Within GGA-PBEsol, a neutral N interstitial in rock-salt TiN [Fm-3m] (32-atom cell, N-rich) is found to have a defect formation enthalpy ΔHf of 4.72 eV.
Within GGA-PBEsol, ZrTaW2Si8 [C222] is found to have a mean bond length at the Ta site for 14-fold coordination of 2.845 Å.
A H_i^0 center in rutile-type SiO2 (24-atom cell) was studied in PBEsol+D3(BJ), where its calculated largest spacing between adjacent energy levels near the Fermi level equals 5.467 eV and its calculated highest occupied to lowest unoccupied eigenvalue gap equals 0.000 eV. Experimentally, undoped SiO2 (P42/mnm) has an optical gap of 8.75 eV (single crystal, 290 K, optical absorption threshold).
Within GGA-PBEsol, the (100) face of Pt2SnSi [Pmn21] (5.4 Å film) (remark: doubtful) is found to have a density of states within about 0.2 eV of the Fermi energy of 0.453 states/eV per atom.
A V_Sn^0 center (site 2 of 2) in Au3Ag3Sn2 [P-6m2] (24-atom cell, from the pure elements) was studied in GGA-PBE (remark: doubtful: it includes the strain energy of another functional's geometry), where its defect formation enthalpy ΔHf equals 0.15 eV.
The (010) face of SnGeN2 [Ima2] (11.7 Å film) was studied in GGA-PBE, where its calculated band gap equals 0.66 eV.
Within PBEsol+D3, the (100) face of In2SeS [Pmn21] (8.1 Å film) is found to have an E_vac − E_CBM of 4.41 eV.
The (010) face of SrCa3O4 [C2/m] (5.2 Å film) was studied in HSE06@PBE, where its calculated minimum direct energy gap equals 2.779 eV.
Cl substituting for S in 2H-TaS2 [P63/mmc] (2.78% Cl) was studied in PBE+D3(BJ), where its density of states within about 0.4 eV of the Fermi energy equals 0.577 states/eV per atom.
Within MACE-MPA-0 (machine-learned potential), an isolated sheet of ScBi3S2Se2Te2 is found to have a ΔEf of -0.67 eV atom⁻¹.
TiRuO4 [Cmmm] was studied in GGA-PBEsol, where its density of states within about 0.2 eV of the Fermi energy equals 0.563 states/eV per atom, its electron spin polarization in an energy window around EF equals -36.75 % and its maximum atom-resolved spin moment equals 0.598 μB.
The (100) face of SnSi2C3 [Imm2] (4.9 Å film) was studied in GGA-PBE, where its average nearest-neighbour interatomic distance equals 1.870 Å, its height difference between the highest and lowest nuclei in the film equals 3.615 Å and its shortest interatomic distance d_min equals 1.779 Å.
Within HSE06@PBE, the (100) face of orthorhombic ZnSiN2 [Pna21] (13.1 Å film) is found to have a calculated band gap of 3.54 eV.
The (111) face of L12 AuAg3 (9.6 Å film) was studied in PBE+D4 (remark: doubtful), where its density of states within about 0.2 eV of the Fermi energy equals 0.232 states/eV per atom.
Within DFT-LDA, a P_Si center in Ge3Si [C2/m] (under +1% of biaxial strain in the (11-20) plane, 1 in 8) is found to have a substitution energy of 0.30 eV.
Within HSE06@PBE, a sheet of PbSnO2 [P4/nmm] (3 layers) is found to have a calculated minimum direct energy gap of 2.348 eV.
Ga2InAsSb2 [P3m1] was studied in revPBE+D3, where its density of states within about 0.2 eV of the Fermi energy equals 0.068 states/eV per atom.
A V_Ga^0 center in LiCuGa2S4 [I-42m] (32-atom cell) was studied in GGA-PBEsol (remark: doubtful: the moment doesn't fit the electron count, so bands are partly filled on this k-mesh), where its calculated largest spacing between adjacent energy levels near the Fermi level equals 1.166 eV and its calculated highest occupied to lowest unoccupied eigenvalue gap equals 0.000 eV.
An isolated sheet of Ge3H was studied in GGA-PBE, where its E_vac − E_CBM equals 4.29 eV.
Within GGA-PBEsol, the (11-20) face of LuYO3 [P3m1] (7.2 Å film) is found to have a VBM depth below vacuum of 4.49 eV.
Within r2SCAN meta-GGA, ScGaN2 [P3m1] is found to have an average ε∞ of 5.925.
The (100) face of CdZn4Te5 [I-4m2] (8.9 Å film) was studied in GGA-PBE, where its surface formation energy equals 0.22 J/m².
Within DFT-LDA, a V_N^0 center in B2NP [R3m] (28-atom cell) is found to have a calculated largest spacing between adjacent energy levels near the Fermi level of 0.557 eV and a calculated highest occupied to lowest unoccupied eigenvalue gap of 0.000 eV.
A V_Ta^0 center in rock-salt TaC [Fm-3m] (32-atom cell, C-rich) was studied in SevenNet-0 (machine-learned potential), where its defect formation enthalpy ΔHf equals 1.79 eV.
Within DFT-LDA, Sc5InN6 [C2/m] is found to have a calculated band gap of 0.24 eV.
Within GGA-PBE, a V_Na^0 center in alpha-NaAlO2 (under +1.2% of biaxial strain in the (0001) plane (on the ordered crystal's own axes), 28-atom cell, from the pure elements) is found to have a defect formation enthalpy ΔHf of 3.46 eV.
Within PBE+D3(BJ), the (11-20) face of ZnHgTe2 [R3m] (6.8 Å film) (remark: doubtful: it includes the strain energy of another functional's geometry) is found to have a surface formation energy of 0.34 J/m².
Within GGA-PBE, a (101) film of CuO (about 8 Å thick, with S for the outermost O) is found to have an average nearest-neighbour interatomic distance of 1.964 Å, a thickness excluding van der Waals radii of 7.587 Å and a separation between a replacement atom and the closest atom in the rest of the thin film of 2.139 Å.
Within GGA-PBEsol, a V_Ni^0 center in MnFeNi [P3m1] (27-atom cell) (remark: doubtful) is found to have an electron spin polarization in an energy window around EF of 0.27 %, a net magnetic moment of the simulation cell (spin only) of 1.58 μB and a maximum atom-resolved spin moment of 0.805 μB.
The (10-10) face of hexagonal CdTe (16.2 Å film) was studied in HSE06@PBE, where its E_vac − E_CBM equals 4.02 eV. In experiments on CdTe (zinc blende, F-43m), the electron affinity is 4.3 eV.
HfWMo2SeTe7 [Pm] was studied in HSE06 hybrid DFT, where its calculated band gap equals 0.00 eV.
The (001) face of Co4Cu [Immm] (6.1 Å film) was studied in DFT-LDA, where its average nearest-neighbour interatomic distance equals 2.347 Å, its height difference between the highest and lowest nuclei in the film equals 4.694 Å and its shortest interatomic distance d_min equals 2.347 Å.